DFT results

crystal & space group & system & functional & remark & result & measured \\
\hline
ferroelectric orthorhombic zirconia & - & - & PBE & - & calculated bandgap 3.91 eV & ZrO2 (phase not stated): band gap = 5.8 eV (indirect) \\
Zr$_4$PtZn & C2/m, No. 12 & (100) facet, 5.4 Å film & PBEsol & - & surface energy per unit area 2.16 J m-2 & - \\
HfSSe & P3m1, No. 156 & 2D sheet, 3 layers & HSE06@PBE & - & CBM depth below vacuum 4.77 eV & - \\
ZrSi$_4$GeN$_8$ & I$\bar{4}$, No. 82 & neutral vacant N site ($\mathrm{Va_{N}}$) (next to 2 Si), 28-atom cell & PBEsol & - & calculated maximum bandgap in the neighbourhood of the Fermi energy 0.747 eV; calculated electronic gap between occupied and empty levels 0.099 eV & - \\
In$_2$CS & R3m, No. 160 & (11$\bar{2}$0) facet, 7.6 Å film & PBEsol & - & surface energy per unit area 0.86 J m-2 & - \\
MgZnO$_2$ & Cm, No. 8 & Cu atom occupying a Zn lattice site ($\mathrm{Cu_{Zn}}$) (site 3 of 3), 11.1% Cu & r2SCAN & - & calculated maximum bandgap in the neighbourhood of the Fermi energy 1.134 eV; calculated electronic gap between occupied and empty levels 0.567 eV & MgZnO2 (alloy, P63mc): band gap = 4.5 eV (film) \\
Ca$_4$Hf$_3$ZrS$_{12}$ & Pm, No. 6 & neutral vacant S site ($\mathrm{Va_{S}}$) (site 10 of 12), 40-atom cell & PBEsol & - & calculated maximum bandgap in the neighbourhood of the Fermi energy 0.464 eV; calculated electronic gap between occupied and empty levels 0.000 eV & - \\
anti-NiAs-type niobium nitride & - & (10$\bar{1}$0) facet, 7.8 Å film & PBE & - & electronic DOS in a window of about ±0.2 eV centered on the Fermi energy 0.469 states/eV per atom & - \\
Sn$_2$S$_3$Se & - & Zr atom occupying a Sn lattice site ($\mathrm{Zr_{Sn}}$) (next to 5 S and 1 Se) in a sheet, 1 in 12 & PBEsol & - & cell parameter a 3.693 Å; b-axis length 12.76 Å; separation of the outermost nuclei along the surface normal 3.257 Å; mean distance between the dopant and its 6 nearest neighbours 2.610 Å; relative change in area per atom 0.157 % & - \\
β-Si3N4 & P63/m & S substituting for N (site 1 of 2), 1 in 16 & LDA & doubtful & total spin magnetic moment of the cell 0.006 μB; highest spin magnetic moment among all atomic sites 0.000 μB & - \\
Ga$_3$Al$_3$P$_2$As$_4$ & P3m1, No. 156 & - & GFN1-xTB (tight binding) & - & elastic stiffness c44 25.72 GPa; Poisson's ratio (Hill) 0.281; Vickers hardness H$_V$ from an empirical formula 4.874 GPa & - \\
Y$_4$P$_2$SeS$_2$ & P$\bar{4}$2m, No. 111 & - & r2SCAN & doubtful: it includes the strain energy of another functional's geometry & formation energy referenced to the P$\bar{4}$3m phases of Y$_4$P$_2$Se$_3$ and Y$_4$P$_2$S$_3$ -1.027 meV atom⁻¹ & - \\